1. GaAl3AsP3 (P3m1): MACE-MPA-0 (machine-learned potential) energy of formation -0.55 eV per atom
2. Cd4SnTe5 (cadmium tin telluride) (I4/mmm), in the unit cell of Ca4SnTe5: MACE-MPA-0 (machine-learned potential) lowest optical phonon at the zone centre (negative if imaginary) -50.29 cm⁻¹
3. NaIn2GaCl4 (sodium indium gallium chloride) (P2/m): GGA-PBEsol (remark: doubtful) mean electronic relative permittivity 5.308, long-wavelength refractive index (mean over directions) 2.304
4. IrPb intermetallic (P6_3/mmc): SCAN+rVV10 volume 20.4 Å³ per atom [measured: volume 19.21 Å³/atom (diffraction)]
5. Ti3C2 (R-3c), on the lattice of Mo3C2: HSE density of states within about 0.2 eV of the Fermi level 0.415 states/eV per atom
6. CaCu2SiP (I4mm): DFT-LDA volume 14.8 Å³ per atom
7. YIn intermetallic (R-3m): PET-OMAD-S (machine-learned potential) elastic Debye temperature 210.4 K
8. Cs4Cd2SnSi (cesium cadmium tin silicide) (Amm2): DFT-LDA (remark: doubtful: the gap is so narrow that the bands may be inverted) hole mass (harmonic mean over directions) 0.457 m_e
9. Mg2Pd2Al intermetallic (Immm): optB88-vdW volume 17.9 Å³ per atom
10. NbVRh2Pt2Zn2 (C222): SevenNet-l3i5 (machine-learned potential) lowest optical phonon at the zone centre (negative if imaginary) 55.12 cm⁻¹
11. Ta2NbCN2 (Imm2): r²SCAN+SOC volume 11.7 Å³ per atom
12. Ba4P2IBr (P2/m): LDA (VWN) calculated band gap 1.13 eV
13. RbLiHgTe2 (rubidium lithium mercury telluride) (I-4m2): SCAN volume 31.9 Å³ per atom
14. ordered In0.125Ga0.875Sb (R3m): HSE calculated smallest direct gap 0.469 eV
15. α-CO, at 1 gigapascals: r²SCAN+D3(BJ)-ATM volume 17.7 Å³ per atom
16. V2CuC (vanadium copper carbide) (R-3m): mBEEF (remark: doubtful: it includes the strain energy of another functional's geometry) energy of formation -0.24 eV per atom